According to DFT-r2SCAN, a (001)-oriented surface of GaNbO4 (C2/m, no. 12) (18.9-Å-thick slab) has an EA of 3.5 eV.
At the revPBE level, a (100)-oriented surface of Hg5Se2Te3 (C2, no. 5) (5.1-Å-thick slab) (remark: doubtful: the cells may differ in a second way, such as a distortion that only some of them made, so their differences needn't come from the stated change) shows an EA of 3.6 eV.
According to MS2, Sc3Al (Pm-3m) has a DOS within ~0.2 eV of E_F of 1.349 states/eV per atom and an average v_F of 2.499 10⁵ m/s.
According to PET-OMAD-S (machine-learned potential), Cd2Zn2Te3Se (R3m, no. 160) (remark: doubtful: the cell and its end members may not have kept one structure) has a mixing energy relative to CdZnSe2 and CdZnTe2 in the R3m structure of -1.128 meV/atom.
At the DFT-PBEsol level, HgSO4 (Pmn2_1, no. 31) shows a cell volume per atom of 13 Å³ per atom. Experimentally, it has a volume of 12.59 Å³/atom (diffraction).
According to DFT-PBEsol, a (11-20)-oriented surface of Ca4Sb2Se (P-6m2, no. 187) (7.4-Å-thick slab) has a surface energy γ of 0.6 J/m².
At the DFT-PBEsol level, the (100) surface of AlSc4N5 (I4/m) (3.5 Å film) shows a computed minimum direct band gap of 1.456 eV.
At the DFT-r2SCAN level, a neutral Re vacancy (V_Re) in ReRuB4 (P-6m2, no. 187) (24-site supercell, all Δμ = 0 relative to the elemental phases) shows an E_f of 6.1 eV.
According to PET-OMAD-S (machine-learned potential), AlB2P2As (P3m1, no. 156) has a lowest Γ-point phonon frequency excluding acoustic modes (imaginary reported as negative) of 95.71 cm^-1.
At the DFT-r2SCAN level, a (010)-oriented surface of TiGeO4 (Cmmm, no. 65) (9.6-Å-thick slab) shows a surface energy γ of 1.3 J/m².
According to PBE+D3(BJ), RbKSn2O3 (R-3m, no. 166) (remark: doubtful: the cell and its end members may not have kept one structure) has a mixing energy relative to K2Sn2O3 and Rb2Sn2O3 in the R-3m structure of 3.801 meV/atom.
At the rev-vdW-DF2 level, a 2D sheet of rhombohedral BN (1 layer thick) shows a cleavage energy E_cl of 0.3 J/m².